HSE gives NaIn(TeO3)2 (space group Pbca) a formation energy of -1.31 eV per atom. r2SCAN-L gives CsPbI2Br (space group Pnma) a formation energy of -1.26 eV per atom. SCAN predicts that WAl4 (space group Cm) has a formation energy of -0.16 eV per atom. HSE predicts that CaTa2O6 (space group Pnma) has a formation energy of -3.12 eV per atom. DFT-LDA gives Cr5Ge3 (space group I4/mcm) a formation energy of -0.04 eV per atom. rVV10 predicts that anti-CdCl2-type diyttrium carbide has a formation energy of -0.28 eV per atom. rVV10 gives RbSb (space group P212121) a formation energy of -0.46 eV per atom. As measured, it has a formation enthalpy of -100 kJ/mol (298.15 K, National Bureau of Standards selected value). r2SCAN-L gives orthorhombic zinc germanium nitride (space group Pna21) a formation energy of -0.27 eV per atom.